We ran r2SCAN, corrected for spin-orbit coupling on Pt5Se4 (P2_1/c) and found that its ΔHf is -0.35 eV per atom. Experimentally, it has a formation enthalpy of -265.4 kJ/mol (298 K).
We ran vdW-DF2 on tetragonal Mo5Si3 (I4/mcm) and found that its ΔHf is -0.14 eV per atom. Measurements on it find a formation enthalpy of -285 kJ/mol, or -0.369 eV/atom (298 K).
When beta-FeSe (P4/nmm) is calculated with MS2, the ΔHf is -0.30 eV per atom. Experiment gives it a formation enthalpy of -75.3 kJ/mol (298 K).
When CrB-type PrNi is calculated with PBE, the ΔHf is -0.30 eV per atom. Experiment gives it a formation enthalpy of -56.2 kJ/mol (by direct synthesis calorimetry).
We ran LAK on SrAl2O4 (P2_1) and found that its ΔHf is -3.33 eV per atom. Experimentally, SrAl2O4 (P21) has a formation enthalpy of -554.98 kcal/mol (298 K).
We ran r2SCAN+rVV10 on Cr3Si-type Mo3Si and found that its ΔHf is -0.34 eV per atom. In the lab, Mo3Si (Pm-3n) shows a formation enthalpy of -27.82 kcal/mol (298 K).
When La4Ni3O10 (Cmce) is calculated with vdW-DF2, the ΔHf is -2.67 eV per atom.
When hexagonal NbSi2 is calculated with vdW-DF-cx, the ΔHf is -0.61 eV per atom. When it is measured, the formation enthalpy is -138 kJ/mol (298 K).
We ran r2SCAN0 on Cs2HgCl4 (Pnma) and found that its ΔHf is -1.71 eV per atom.
We ran BEEF-vdW on 3C-SiC (F-43m) and found that its ΔHf is -0.22 eV per atom. Experiment gives it a formation enthalpy of -65.3 kJ/mol (β, cubic, 298 K).
When Heusler Ru2MnGe is calculated with revPBE+D3, the ΔHf is -0.33 eV per atom.
We ran SCAN on dolomite CaMg(CO3)2 (R-3) and found that its ΔHf is -2.37 eV per atom. Experiment gives CaMg(CO3)2 (R-3) a formation enthalpy of -2326.3 kJ/mol (298.15 K).